First-principles data

Compound  Symmetry  System  Functional  Remark  Result  measured
Pt₂GeSi  Pmc2₁, orthorhombic  -  rVV10  -  N(E) within ~0.2 eV of E_F 0.236 states/eV per atom  -
Pt₃Cd₃Ge₂  Pmm2, orthorhombic  lattice fixed to that of Pt₃Cd₃In₂  SCAN  doubtful  N(E) within ~0.2 eV of E_F 0.460 states/eV per atom  -
PbIrAs₂  R3m, rhombohedral  under 4 GPa pressure  PBE  -  N(E) within ~0.2 eV of E_F 0.468 states/eV per atom; mean magnitude of the group velocity on the Fermi surface 5.500 10⁵ m/s  -
ScBP₂  P-3m1, trigonal  +1.5% uniaxial deformation along [0001], cell otherwise fixed  PBE+D3(BJ)  -  N(E) within ~0.2 eV of E_F 0.481 states/eV per atom; strain energy E_s 2.778 meV/atom; uniaxial tensile stress (negative in compression) 4.123 GPa  -
PdSb2S6  C2/m  -  LDA  -  N(E) within ~0.2 eV of E_F 0.299 states/eV per atom  -
HfTiN  Cmmm, orthorhombic  -1.5% equibiaxial strain in (001)  rVV10  -  N(E) within ~0.2 eV of E_F 0.452 states/eV per atom  -
WPb2  P6222  -  PBE  -  N(E) within ~0.2 eV of E_F 0.697 states/eV per atom  -
AlB2-type niobium diboride  P6/mmm, hexagonal  uniaxial strain ∥ [0001]: -1%  LDA  -  N(E) within ~0.2 eV of E_F 0.329 states/eV per atom; mean magnitude of the group velocity on the Fermi surface 8.320 10⁵ m/s  -
fcc niobium  -  -  optB86b-vdW  -  N(E) within ~0.2 eV of E_F 1.547 states/eV per atom; mean magnitude of the group velocity on the Fermi surface 4.845 10⁵ m/s  -
AgAl₃  P4/mmm, tetragonal  -3% biaxial (001) strain at constant perpendicular cell length  LDA  doubtful  N(E) within ~0.2 eV of E_F 0.340 states/eV per atom; mean magnitude of the group velocity on the Fermi surface 9.882 10⁵ m/s  -
BaTiNi2Sb2  R3m  +2% uniaxial strain along [0001], other dimensions held  PBEsol  -  N(E) within ~0.2 eV of E_F 0.483 states/eV per atom; strain energy E_s 2.620 meV/atom; uniaxial tensile stress (negative in compression) 1.952 GPa  -
WMoN  R3m, rhombohedral  -  PBE  -  N(E) within ~0.2 eV of E_F 0.548 states/eV per atom; mean magnitude of the group velocity on the Fermi surface 4.003 10⁵ m/s  -
OsTcO₆  P4/mmm, tetragonal  -  PBEsol  -  N(E) within ~0.2 eV of E_F 0.296 states/eV per atom  -
VMoS2Se2  P-6m2  on the lattice of WMoS2Se2  PBE  -  N(E) within ~0.2 eV of E_F 0.177 states/eV per atom; spin polarization P close to the Fermi level -7.55 %; highest spin magnetic moment among all atomic sites 1.087 μ_B  -
2H-vanadium disulfide  -  lattice fixed to that of TaS₂  LDA  -  N(E) within ~0.2 eV of E_F 0.819 states/eV per atom; spin polarization P close to the Fermi level -41.11 %; highest spin magnetic moment among all atomic sites 0.529 μ_B  -
Fe₃MnPtNi  P4mm, tetragonal  -2.25% equibiaxial strain in (001)  LDA (VWN)  doubtful  N(E) within ~0.2 eV of E_F 0.992 states/eV per atom; spin polarization P close to the Fermi level 0.42 %; highest spin magnetic moment among all atomic sites 2.496 μ_B  -
perovskite SrVO₃  -  +2.4% equibiaxial strain in (110)  PBEsol  -  N(E) within ~0.2 eV of E_F 0.330 states/eV per atom; highest spin magnetic moment among all atomic sites 0.000 μ_B; strain energy E_s 14.64 meV/atom; mean in-plane stress (negative in compression) 8.748 GPa  -
ScTaGeO  P-6m2, hexagonal  -  PBEsol  -  N(E) within ~0.2 eV of E_F 0.754 states/eV per atom  -
TiSe2  -  sheet, +1% biaxial strain in its plane  r²SCAN  -  N(E) within ~0.2 eV of E_F 0.147 states/eV per atom; strain energy E_s 1.359 meV/atom; mean normal membrane stress (tension positive) 0.844 N/m  -
Fe3Ge  Pm-3m  -  LDA  -  N(E) within ~0.2 eV of E_F 1.172 states/eV per atom; mean magnitude of the group velocity on the Fermi surface 1.808 10⁵ m/s; spin polarization P close to the Fermi level -41.78 %; highest spin magnetic moment among all atomic sites 1.923 μ_B  ordered moment = 2.2 μB (for Fe, by magnetisation measurements)
Ni₂Cu₅  C2/m, monoclinic  -  LDA  -  N(E) within ~0.2 eV of E_F 0.505 states/eV per atom  -
MgAgAs-type LuAuSn  -  +1.6% uniaxial deformation along [001], cell otherwise fixed  PBE  -  N(E) within ~0.2 eV of E_F 0.083 states/eV per atom; strain energy E_s 2.447 meV/atom; uniaxial tensile stress (negative in compression) 1.966 GPa  -
NaSn₂As₂  R-3m, rhombohedral  under 1 GPa pressure  PBE  -  N(E) within ~0.2 eV of E_F 0.334 states/eV per atom  -
TiPdSi₂  Pmn2₁, orthorhombic  uniaxial strain ∥ [100]: +1%  PBE  -  N(E) within ~0.2 eV of E_F 0.438 states/eV per atom; strain energy E_s 0.575 meV/atom; uniaxial tensile stress (negative in compression) 1.223 GPa  -
TaWSe₄  -  atomically thin sheet, in-plane uniaxial ε = +2%, ⊥ shortest lattice translation  PBEsol  -  N(E) within ~0.2 eV of E_F 0.527 states/eV per atom  -
Ti₃MoRuCo  P4mm, tetragonal  -  PBE  -  N(E) within ~0.2 eV of E_F 0.768 states/eV per atom; spin polarization P close to the Fermi level -7.03 %; highest spin magnetic moment among all atomic sites 0.534 μ_B  -
NbWS₂Te₂  -  atomically thin sheet, isotropic in-plane strain of +1%  MS2  -  N(E) within ~0.2 eV of E_F 0.599 states/eV per atom  -
ZrZn3  I4/mmm  -  LDA  -  N(E) within ~0.2 eV of E_F 0.376 states/eV per atom  -
TiCrAlC  P6₃mc, hexagonal  -  PBE  -  N(E) within ~0.2 eV of E_F 0.582 states/eV per atom  -
Ti₅CN₄  C2/m, monoclinic  -  PBEsol  -  N(E) within ~0.2 eV of E_F 0.346 states/eV per atom  -
InBAs₂  P-4m2, tetragonal  +4.5% equibiaxial strain in (001)  LDA  -  N(E) within ~0.2 eV of E_F 0.038 states/eV per atom; strain energy E_s 31.01 meV/atom; mean in-plane stress (negative in compression) 5.266 GPa  -
SbVAs₂F₂  P-6m2, hexagonal  -  LDA  -  N(E) within ~0.2 eV of E_F 0.372 states/eV per atom  -